Calculated properties

GLLB-SC predicts that ordered Mg₀.₅Zn₀.₅O [R3m, rhombohedral] ([11-20] axis strained uniaxially by +2.25%) has a calculated band gap of 3.8 eV. In experiments on Mg0.5Zn0.5O (alloy), the band gap is 4.5 eV (film). GGA-PBEsol gives lutetium pyrosilicate [C2/m, monoclinic] a density of 6.226 g/cm³, a mean distance to the nearest neighbour of 1.739 Å, a lattice constant a of 6.746 Å, a lattice constant b of 8.836 Å, a lattice constant c of 4.741 Å and a β of the conventional cell of 102.0 °. In the lab, it shows a density of 6.1 g/cm³ (type C (monoclinic), powder, X-ray density) and a = 6.762, b = 8.835, c = 4.711 Å (293 K, X-ray diffraction, on the paper's own axes). GGA-PBEsol predicts that silver aluminate [P6₃/mmc, hexagonal] (4 GPa) has a lattice constant a of 2.857 Å, a lattice constant c of 12.12 Å, a density of 6.469 g/cm³, a mean distance to the nearest neighbour of 1.948 Å, a shortest distance from O to its first shell of neighbours of 1.907 Å and a longest distance from O to its first shell of neighbours of 2.073 Å. In the lab, AgAlO2 (P63/mmc) at ambient pressure shows a = 2.896, c = 12.219 Å (structure determination). GGA-PBEsol gives the tantalum tungsten nitride TaWN₂ [P-6m2, hexagonal] (remark: doubtful) a resistivity at 300 K of 28 μΩ cm. r2SCAN meta-GGA predicts that L12 Pt₃Sn [Pm-3m, cubic] ((001) plane strained biaxially by -1%) has a volume of 16 Å³/atom. When unstrained Pt3Sn (Pm-3m) is measured, the volume is 16.00 Å³/atom (diffraction). r2SCAN+SOC predicts that SrIr2 [Fd-3m] has a volume of 19 Å³/atom. GGA-PBEsol gives half-Heusler ZrCoSb [F-43m, cubic] a formation energy of -0.8 eV/atom. GGA-PBEsol gives TiAgAl2 [P4/mmm] an elastic constant C13 of 92.64 GPa, an elastic constant C33 of 164.4 GPa, an elastic constant C44 of 82.19 GPa, a Drude plasma energy (mean over directions) of 4.396 eV, a Drude plasma energy (in the basal plane) of 4.005 eV and a Drude plasma energy (along c) of 5.089 eV. PET-OMAD-S (machine-learned potential) gives ordered In₀.₂₅Al₀.₇₅P [P-4m2, tetragonal] a bulk modulus of 78 GPa. GGA-PBEsol gives MgCu2-type LuAl₂ a volume of 19 Å³/atom. GGA-PBE predicts that AlB2-type HfB2 [P6/mmm] has an elastic constant C33 of 454.9 GPa, an elastic constant C44 of 261.3 GPa, a Poisson's ratio (Hill average) of 0.134, a longitudinal speed of sound in a polycrystal of 7.220 km/s, a transverse speed of sound in a polycrystal of 4.694 km/s and an elastic Debye temperature of 712.7 K. In experiments on HfB2 (P6/mmm), the Poisson's ratio is 0.12 (polycrystal) and the Debye temperature is 499 K (calorimetric, low temperature, acoustic modes only convention, low-temperature heat capacity). DFT-LDA gives rock-salt lead selenide [Fm-3m, cubic] ((001) plane strained biaxially by +2.25%) (remark: doubtful: the gap is so narrow that the bands may be inverted) an electron effective mass of 0.11 m_e. In the lab, unstrained PbSe (NaCl type, Fm-3m) shows an electron mass of 0.3 m_e (300 K, density-of-states). MEAM (force field) gives rock-salt niobium carbide ([001] axis strained uniaxially by +1.5%) a volume of 12 Å³/atom. As measured, unstrained NbC (Fm-3m) has a volume of 11.16 Å³/atom (diffraction). GGA-PBEsol predicts that ordered Cd₀.₅Zn₀.₅S [P-4m2, tetragonal] ((001) plane strained biaxially by -2.4%) has a calculated smallest direct gap of 1.325 eV. PET-MAD-S 1.6 (machine-learned potential) predicts that ordered NbAs₀.₅P₀.₅ [P-6m2, hexagonal] has an elastic constant C44 of 162.0 GPa, a Poisson's ratio (Hill average) of 0.225, a longitudinal speed of sound in a polycrystal of 6.532 km/s, a transverse speed of sound in a polycrystal of 3.890 km/s and an elastic Debye temperature of 501.5 K. DFT-LDA gives lanthanum yttrium oxide [P-6m2, hexagonal] a volume of 20 Å³/atom. GGA-PBEsol predicts that the silver mercury sulfide AgHgS [Cmcm, orthorhombic] has a formation energy of 0.1 eV/atom. GGA-PBEsol gives Heusler ScPd₂In [Fm-3m, cubic] a bulk modulus of 137 GPa. r2SCAN meta-GGA predicts that TiRe [Pm-3m] has a calculated band gap of 0.0 eV. r2SCAN meta-GGA predicts that wurtzite SiGe [P63mc] (-1.6% biaxial strain in the (0001) plane) has a hole mass (harmonic mean over directions) of 0.195 m_e, an energy relative to the unstrained cell of 7.891 meV/atom and a mean in-plane stress, positive in tension of -3.691 GPa. WC gives wurtzite zinc oxide ([0001] axis strained uniaxially by +1.5%) a volume of 12 Å³/atom. Experiment gives unstrained ZnO (P63mc) a volume of 11.90 Å³/atom (293 K, diffraction). GGA-PBEsol predicts that B6O [R-3m] (-3% biaxial strain in the (0001) plane) (remark: doubtful) has a hole mass (harmonic mean over directions) of 0.558 m_e. r2SCAN meta-GGA gives lithium iodide [Fm-3m, cubic] ([001] axis strained uniaxially by +2%) a lowest optical phonon at the zone centre (negative if imaginary) of 84.18 cm⁻¹. DFT-LDA gives ordered AlP₀.₂₅As₀.₂₅Sb₀.₅ [I-42m, tetragonal] an electron effective mass of 0.15 m_e.